1. V2Pd (P4/nmm): r2SCAN-L density of states within about 0.2 eV of the Fermi energy 0.908 states/eV per atom
2. BeHg2ZnTe4 (Pmm2): GW (G0W0@r2SCAN) theoretical smallest direct gap 1.257 eV
3. CuGa4AlTe8 (P-42m): r2SCAN meta-GGA E_f -0.4 eV per atom
4. Li2SnPbBr6 (Pm): rev-vdW-DF2 E_f -1.3 eV per atom
5. RuAuZn2 (P4/mmm): GGA-PBEsol bulk modulus B0 182 GPa
6. BaHfAs2O8 (C2/m), at 4 GPa: r2SCAN meta-GGA volumetric strain -7.989 %
7. ZrWN (P31m): MACE-MPA-0 (machine-learned potential) bulk modulus B0 182 GPa
8. Mg2ScZrAu2Cu2 (P-4m2): vdW-DF3-opt1 theoretical VBM–CBM gap 0.0 eV
9. Ba2LaNbO6 (I4/m): HSE06 hybrid DFT E_f -3.1 eV per atom
10. CsMg4P2As (P4/mmm): SG4 (remark: doubtful) static dielectric constant ε0 14
11. BaTeSe2 (P4mm), (001) in-plane biaxial strain of +2%, no out-of-plane cell relaxation: BEEF-vdW (remark: doubtful: the k-points may have missed a band edge, or a crossing of bands) density of states within about 0.2 eV of the Fermi energy 0.085 states/eV per atom
12. Ta4Co3 (P6/mmm): EAM (force field) bulk modulus B0 154 GPa
13. Rb3Sc3Te4Se2 (C2/m): GGA-PBEsol E_f -1.4 eV per atom
14. VPd2Pt (P4/mmm), -2.4% biaxial strain parallel to (100): HSE06 hybrid DFT (remark: doubtful: the cells may be in different spin or electronic states, so their differences needn't come from the stated change) volume per atom 15 A^3/atom
15. CGe7 (Pmm2): rSCAN (remark: doubtful: it includes the strain energy of another functional's geometry) E_f 0.3 eV per atom
16. Y2Zn3Al (Cm): r2SCAN meta-GGA theoretical VBM–CBM gap 0.0 eV
17. Cs3RbCu2P2 (Pm): r2SCAN meta-GGA (remark: doubtful) static dielectric constant ε0 12
18. NiAs-type NbS (P63/mmc), -1% uniaxial strain along [1-100]: MACE-MPA-0 (machine-learned potential) energy relative to the unstrained structure 0.722 meV/atom, uniaxial tensile stress (negative in compression) -1.487 GPa
19. Au2InSn (R3m): PET-OMAD-S (machine-learned potential) C44 16.55 GPa, isotropic Poisson ratio (VRH) 0.468, polycrystalline longitudinal sound velocity 2.699 km/s, transverse sound velocity vt of the polycrystalline aggregate 0.658 km/s, elastic Debye temperature θD 79.33 K
20. Ba2SrSeO6 (Fm-3m): PET-OMAD-S (machine-learned potential) (remark: without LO-TO splitting) highest optical phonon frequency at Γ 712 1/cm
21. GaAlB2Sb4 (Pmm2), +3% biaxial strain parallel to (001): DFT-LDA (remark: without LO-TO splitting) highest optical phonon frequency at Γ 505 1/cm
22. SnSi3 (Cm): r2SCAN meta-GGA softest optical mode frequency at q = 0 (negative if unstable) 62.04 1/cm
23. BaSrSn (F-43m): DFT-LDA bulk modulus B0 26 GPa
24. In3AlN2P2 (Amm2): r2SCAN meta-GGA highest Γ-point phonon frequency of the simulation cell 498.1 1/cm
25. Al2Ga3N3O3 (Pmm2): HSE06 hybrid DFT transverse sound velocity vt of the polycrystalline aggregate 3.595 km/s, elastic Debye temperature θD 523.1 K
26. Mn3Al (Fm-3m): r2SCAN meta-GGA (remark: not the ground state; doubtful) ρ_calc 6.046 g/cm³, ⟨dNN⟩ 2.577 angstrom, unit-cell edge length a 5.950 angstrom, average distance from the Mn site to its 8 nearest neighbors 2.577 angstrom; vs measured: Mn3Al (Fm-3m): a = 5.79 Å (film, 50 nm, X-ray diffraction)
27. NaLiClBr (Pmm2): BEEF-vdW (remark: doubtful: it includes the strain energy of another functional's geometry) ΔE_mix vs. P-4m2 Li2ClBr and P-4m2 Na2ClBr 13.20 meV/atom
28. ZrNbV4 (F-43m): optB88-vdW volume per atom 16 A^3/atom
29. Ru2GaAl (P4/mmm): MACE-MPA-0 (machine-learned potential) isotropic shear modulus μ (Hill approximation) 105.7 GPa, Hill-averaged Young's modulus 268.0 GPa, C11 335.2 GPa, C12 122.8 GPa, C13 119.2 GPa, C33 338.3 GPa
30. MnCuAl2 (P4/mmm): HSE06 hybrid DFT (remark: without LO-TO splitting) highest optical phonon frequency at Γ 346 1/cm
31. In3Al2PSb4 (R3m): GGA-PBEsol bulk modulus B0 50 GPa
32. SrCu2SiS3Se (P1), +1.6% biaxial strain parallel to (001): rev-vdW-DF2 theoretical smallest direct gap 1.500 eV